Calculated properties

Compound & Symmetry & Case & Functional & Remark & Result & experimental value \\
\hline
PdCo$_2$PtIn$_2$ & P3m1 & - & PET-OMat-S (machine-learned potential) & - & atomic volume 15.7 Å^3/atom & - \\
GeC & P3m1 & biaxially strained by -3% in the (0001) plane & GFN1-xTB (tight binding) & doubtful: it relaxed to a cell whose proportions differ from the given one's by over 8% & computed energy gap 0.00 eV & - \\
CH$_7$F$_5$N$_6$O$_2$S & P$\bar{1}$ & under 2 GPa & HSE06+D3(BJ) & - & computed minimum direct band gap 4.834 eV & - \\
HgMg4Se2Te3 & R3m & -1.6% uniaxial strain along [11-20] & GW (G0W0 from r²SCAN) & - & computed energy gap 1.75 eV & - \\
2H-VTe$_2$ & - & - & HSE06+D3(BJ) & - & atomic volume 23.5 Å^3/atom & VTe2 (C2/m): volume 24.47 Å³/atom (diffraction) \\
TiMo5Ir2 & P-4m2 & - & MS1 & doubtful: it includes the strain energy of another functional's geometry & formation enthalpy -0.24 eV/atom & - \\
ZrSn2S6 & P-31m & - & DFT-HSE06 & doubtful: it includes the strain energy of another functional's geometry & formation enthalpy -0.77 eV/atom & - \\
AgCu8 & C2/m & - & DFT-r2SCAN & doubtful: the k-mesh, or the interpolation on it, may be too coarse & electronic DOS in a window of about ±0.2 eV centered on the Fermi energy 0.298 states/eV per atom & - \\